Calculated properties

Compound; Symmetry; expt.; Method; Remark; Result
SrLaSe2; P4/mmm; -; r2SCAN+rVV10; -; "optical reflectivity R at 450 nm 9 %; optical reflectivity R at 550 nm 9 %; optical reflectivity R at 633 nm 15 %; optical reflectivity R at 650 nm 15 %"
orthorhombic Ba2As2S5; Pca21; -; r2SCAN+rVV10; -; "average Bader charge of Ba 1.51 e; average Bader charge of As 0.81 e; average Bader charge of S -0.93 e"
monoclinic Zr4CoRh3; Pm; -; r2SCAN meta-GGA; -; bulk modulus K 155 GPa
Ti3ZnAl; Cmcm; -; r2SCAN meta-GGA; -; E_form -0.29 eV/atom
rhombohedral Ta3VSe8; R-3m; -; r2SCAN+rVV10; metallic, and in good metals electrons carry most of the heat; "B/G ratio 1.69; longitudinal wave velocity 2.96 km s⁻¹; sound velocity vT (shear mode) 1.70 km s⁻¹; Debye-averaged speed of sound 1.89 km s⁻¹; Debye temp. 199 K; minimum lattice thermal conductivity 0.44 W/(m K)"
Zr4Ag3Au; P4mm; -; r2SCAN meta-GGA; -; "Re εr at 633 nm wavelength 6.9; optical dielectric constant (imaginary part, 633 nm) 26"
orthorhombic TlAgTe; Pnma; -; HSE06 hybrid DFT; -; "calculated minimum vertical gap between the valence and conduction bands 1.21 eV; calculated electronic band gap Eg with SOC included 0.81 eV; calculated minimum vertical band gap in the presence of SOC 0.93 eV"
BaSr3S4; P4/mmm; -; r2SCAN+rVV10; -; "hole effective mass mh* in the (001) plane 0.63 m₀; effective hole mass along the crystallographic c axis 2.3 m₀"
tetragonal LaPdCuAl2; P4/nmm; -; r2SCAN meta-GGA; -; "Pd–Al nearest-neighbor distance 2.52 Å; Cu–Al nearest-neighbor distance 2.53 Å; La–Cu nearest-neighbor distance 3.26 Å"
tetragonal ZrPS; P4/nmm; -; r2SCAN meta-GGA; -; N(EF) 0.32 per eV per atom
triclinic Ag2SbTe2; P-1; -; r2SCAN+rVV10; -; "44 component of the elastic stiffness tensor in Voigt notation 15.0 GPa; 55 component of the elastic stiffness tensor in Voigt notation 17.0 GPa; 66 component of the elastic stiffness tensor in Voigt notation 9.2 GPa; 14 component of the elastic stiffness tensor in Voigt notation -7.5 GPa; 15 component of the elastic stiffness tensor in Voigt notation -6.7 GPa; 16 component of the elastic stiffness tensor in Voigt notation 2.2 GPa"
orthorhombic Hf3Co4P4; Immm; -; r2SCAN meta-GGA; -; E_form -0.96 eV/atom
rhombohedral Li2MgMnF6; R3; -; r2SCAN+U; -; average volume per atom 10.5 Å^3/atom
tetragonal YRhPdGe2; P4/nmm; -; r2SCAN meta-GGA; -; "unscreened Drude plasma energy 4.52 eV; smallest principal Drude plasma energy ħω_p 3.48 eV; ħω of the lowest plasmon 15.39 eV; Q_LSP (−ε′/ε″) at 633 nm 0.34; solar absorptivity of the opaque material 41 %; T_lum (film thickness 10 nm) 33 %"
Fe2RuPt9; P4/mmm; -; r2SCAN meta-GGA; -; net spin moment 0.00 μB per atom
triclinic Tm2Cu(SO4)2(TeO3)2; P-1; volume 13.17 Å³/atom (298 K, diffraction); r2SCAN+U; -; average volume per atom 13.0 Å^3/atom